Computed values

DFT-r2SCAN gives trigonal Na2PdC2 (space group P-3m1) (calculated at 300 K) a median group speed of heat-carrying modes in the direction of best heat conduction of 5.9 km s⁻¹ and a median heat-carrier lifetime in the most thermally conductive direction of 3.1 ps.
DFT-r2SCAN gives tetragonal BaPr2In2O7 (space group P4_2/mnm) (calculated at 300 K) an a-axis lattice thermal conductivity of 3.0 W m-1 K-1, a κ_L along b of 3.0 W m-1 K-1 and a phonon thermal conductivity parallel to c of 2.6 W m-1 K-1.
DFT-HSE06 gives La4SeS5 (space group Immm) an electronic contribution to the dielectric constant of 5.65, an optical refractive index of 2.38, a birefringence magnitude of 0.012, an optical reflectivity at photon energies below E_g of 0.166 and an electronic part of the polarisability (α_el) of 41.8 Å³ per formula unit.
DFT-r2SCAN gives La7GdO12 (space group I212121) (at 300 K) a 50% thermal conductivity accumulation frequency at 100 nm grain size of 56 cm^-1 and a 90% thermal conductivity accumulation frequency at 100 nm grain size of 125 cm^-1.
DFT-r2SCAN predicts that monoclinic TaW3 (space group P2/m) has a maximum phonon frequency of 227 cm^-1, a DOS-weighted average phonon frequency ω_av of 163 cm^-1, a Debye temperature θ_D from the average phonon frequency of 312 K, a widest gap in the phonon density of states of 0 cm^-1, a vibrational zero-point energy of 30.2 meV atom⁻¹ and a specific heat c_v at 298 K of 0.129 J/g·K.
r2SCAN + spin-orbit coupling predicts that monoclinic TeSe2 (space group P2_1) (remark: The undoped crystal's own electrons and holes change the coefficient by 10 μV/K or more up to 10¹⁸ per cm³ at 900 K, and the second set's often at heavier doping and lower temperature too. Those values hang on the gap, and on giving electrons and holes the same relaxation time. r2SCAN usually makes a gap too narrow. HSE06 gives these bands a gap of 1.25 eV) has an intrinsic thermopower at 600 K of 199 μV K⁻¹ and an intrinsic thermopower at 900 K of 161 μV K⁻¹.
As measured, GaF3 (R-3c) has a volume of 11.77 Å³/atom (293 K, diffraction). DFT-r2SCAN gives GaF3 (space group R-3c) an orientation-averaged linear expansion coefficient α(300 K) of 19.1 ppm/°C, an α_L (full QHA, 300 K) of 21.0 ppm/°C, a Grüneisen parameter γ at 300 K of 0.67, a rate of pressure rise with temperature at constant volume at 300 K of 1.9 MPa/K, a volumetric expansion from zero-point vibrations relative to the static lattice of 1.29 % of volume and a 300 K volume of 11.79 Å3/atom.
DFT-r2SCAN gives PbGe4O9 (space group C2) a Raman shift Δν̃ of the most intense peak of 552 cm^-1, an integrated intensity of the strongest Raman line as a percentage of the total of 20, an absolute Raman efficiency of the dominant peak of 96 ×10⁻⁹ per cm per sr, a total Raman efficiency S_tot of 480 ×10⁻⁹ per cm per sr and a mean optical dielectric constant of 3.69.
DFT-r2SCAN predicts that tetragonal CaSnO2S (space group P4mm) (calculated at 300 K) has an a-axis lattice thermal conductivity of a single 100 nm grain of 10 W m-1 K-1, a phonon thermal conductivity in the b direction inside one 100 nm grain of 10 W m-1 K-1 and a lattice contribution to the thermal conductivity along c within one grain of size 100 nm of 4.2 W m-1 K-1.
DFT-r2SCAN predicts that orthorhombic Mg2GaO2(BO3) (space group Pbam) has a specific heat c_v at 298 K of 0.710 J/g·K.
DFT-r2SCAN gives Aurivillius-phase SrBi2Ta2O9 (space group Cmc2_1) a r.m.s. amplitude of vibration of strontium parallel to the a axis at 298 K of 0.082 Å, a b-axis RMS displacement of Sr at 298 K of 0.075 Å, an rms displacement of Sr along c at 298 K of 0.080 Å, a r.m.s. amplitude of vibration of bismuth parallel to the a axis at 298 K of 0.091 Å, a b-axis RMS displacement of Bi at 298 K of 0.090 Å and an rms displacement of Bi along c at 298 K of 0.094 Å.
r2SCAN and HSE06 gives GdBiO3 (space group Cm) (remark: signs depend on the cell's orientation) a piezoelectric polarisation per unit strain, e31 of -0.51 C/m², a piezoelectric polarisation per unit strain, e32 of -0.35 C/m², a piezoelectric polarisation per unit strain, e33 of 1.54 C/m² and a piezoelectric polarisation per unit strain, e35 of -0.16 C/m².
DFT-r2SCAN predicts that beta-MoGe2 (space group I4/mmm) (at 600 K) has a median mean free path of heat-carrying phonons of 11 nm, a median group speed of heat-conducting phonon modes of 2.6 km s⁻¹ and a median lifetime of heat-carrying phonons of 5.2 ps.
DFT-r2SCAN predicts that Mg3SiO4F2 norbergite (remark: without LO-TO splitting) has a highest Γ-point phonon frequency of 991 cm^-1.
DFT-r2SCAN predicts that orthorhombic Mg2Al4Si5O18 (space group Cccm) has a r.m.s. amplitude of vibration of silicon parallel to the a axis at 298 K of 0.064 Å, a b-axis RMS displacement of Si at 298 K of 0.063 Å, an rms displacement of Si along c at 298 K of 0.067 Å, a r.m.s. amplitude of vibration of oxygen parallel to the a axis at 298 K of 0.089 Å, a b-axis RMS displacement of O at 298 K of 0.087 Å and an rms displacement of O along c at 298 K of 0.096 Å.
HSE06 + spin-orbit coupling gives holes in hexagonal RbSr(CO3)F (space group P-6m2) a thermopower S with 1e+18 carriers/cm³ at 600 K of 721 μV K⁻¹, a thermopower S with 1e+19 carriers/cm³ at 600 K of 522 μV K⁻¹, a thermopower S with 1e+20 carriers/cm³ at 600 K of 324 μV K⁻¹ and a thermopower S with 1e+21 carriers/cm³ at 600 K of 129 μV K⁻¹.
r2SCAN + spin-orbit coupling gives rhombohedral Ag3Bi3TiS8 (space group R-3m) (remark: The undoped crystal's own electrons and holes change the coefficient by 10 μV/K or more up to 10¹⁸ per cm³ at 600 K and up to 10¹⁹ at 900 K, and the second set's often at heavier doping and lower temperature too. Those values hang on the gap, and on giving electrons and holes the same relaxation time. r2SCAN usually makes a gap too narrow. HSE06 gives these bands a gap of 0.89 eV) an intrinsic carrier concentration at 300 K of 1.8e+15 cm⁻³, an intrinsic carrier concentration at 600 K of 1.3e+18 cm⁻³ and an intrinsic carrier concentration at 900 K of 1.5e+19 cm⁻³.
r2SCAN+U gives BaMn2(PO4)2 (space group R-3) (at 600 K) a median mean free path of heat-carrying phonons of 3.4 nm, a median group speed of heat-conducting phonon modes of 2.5 km s⁻¹ and a median lifetime of heat-carrying phonons of 1.5 ps.
DFT-r2SCAN predicts that orthorhombic CaPdPt2O6 (space group Cmmm) has a specific heat c_v at 298 K of 0.289 J/g·K.
HSE06 + spin-orbit coupling gives holes in tetragonal MgAs4 (space group P4_12_12) a maximum PF/τ at 300 K of 16 ×10¹⁰ W/(m K² s), a maximum PF/τ at 600 K of 32 ×10¹⁰ W/(m K² s) and a maximum PF/τ at 900 K of 41 ×10¹⁰ W/(m K² s).
DFT-r2SCAN predicts that hexagonal Ba5(PO4)3F (space group P6_3/m) has a largest electro-optic tensor element r_ij of 0.00 pm/V, a maximum electro-optic figure of merit n³r of 0.00 pm/V and a max. EO figure of merit n³r/ε_r (ε_r parallel to the field) of 0.00 pm/V.
HSE06 + spin-orbit coupling predicts that conduction electrons in orthorhombic BaO2 (space group Cmce) has a thermopower S with 1e+18 carriers/cm³ at 600 K of -739 μV K⁻¹, a thermopower S with 1e+19 carriers/cm³ at 600 K of -541 μV K⁻¹, a thermopower S with 1e+20 carriers/cm³ at 600 K of -344 μV K⁻¹ and a thermopower S with 1e+21 carriers/cm³ at 600 K of -159 μV K⁻¹.
r2SCAN+U gives manganese cordierite Mn2Al4Si5O18 a net magnetization of 0.0 μB/atom.
HSE06 + spin-orbit coupling predicts that conduction electrons in thortveitite-type Zn2V2O7 has a thermopower S with 1e+18 carriers/cm³ at 600 K of -772 μV K⁻¹, a thermopower S with 1e+19 carriers/cm³ at 600 K of -574 μV K⁻¹, a thermopower S with 1e+20 carriers/cm³ at 600 K of -379 μV K⁻¹ and a thermopower S with 1e+21 carriers/cm³ at 600 K of -198 μV K⁻¹.
PBEsol + spin-orbit coupling gives tetragonal Ta4N5 (space group I4/m) a Tc with μ* = 0.10 of 7.1 K and a Tc with μ* = 0.16 of 3.8 K.
r2SCAN+U and HSE06 predicts that cubic Be3Mn4Ge3O12S (space group P-43n) (remark: signs depend on the cell's orientation) has a piezoelectric charge coefficient d14 of 2.3 pC/N.
DFT-r2SCAN gives hexagonal Mn5Si3 (space group P63/mcm) a maximum phonon frequency of 444 cm^-1, a DOS-weighted average phonon frequency ω_av of 252 cm^-1, a Debye temperature θ_D from the average phonon frequency of 484 K, a widest gap in the phonon density of states of 0 cm^-1, a vibrational zero-point energy of 47.0 meV atom⁻¹ and a specific heat c_v at 298 K of 0.486 J/g·K.
r2SCAN+rVV10 predicts that stibnite Sb2S3 (space group Pnma) has a square root of the per-axis mean-square displacement (MSD) of Sb at 0 K of 0.044 Å and a square root of the per-axis mean-square displacement (MSD) of S at 0 K of 0.056 Å.
DFT-r2SCAN gives YScO2S (space group P4mm) (at 300 K) an upper cut-off frequency enclosing 50% of the integrated spectral thermal conductivity κ(ω) of 77 cm^-1 and an upper cut-off frequency enclosing 90% of the integrated spectral thermal conductivity κ(ω) of 260 cm^-1.
HSE06 + spin-orbit coupling predicts that holes in monoclinic Ag3SnP7 (space group P2_1/m) has a thermopower S with 1e+18 carriers/cm³ at 300 K of 512 μV K⁻¹, a thermopower S with 1e+19 carriers/cm³ at 300 K of 317 μV K⁻¹, a thermopower S with 1e+20 carriers/cm³ at 300 K of 143 μV K⁻¹ and a thermopower S with 1e+21 carriers/cm³ at 300 K of 44 μV K⁻¹.
DFT-r2SCAN gives wurtzite AlAs (space group P63mc) a square root of the per-axis mean-square displacement (MSD) of Al at 298 K of 0.090 Å and a square root of the per-axis mean-square displacement (MSD) of As at 298 K of 0.084 Å.
r2SCAN+rVV10 gives trigonal CuInSe2 (space group P3m1) a Cu-projected mean phonon frequency of 114 cm^-1, an In-projected mean phonon frequency of 118 cm^-1 and a Se-projected mean phonon frequency of 149 cm^-1.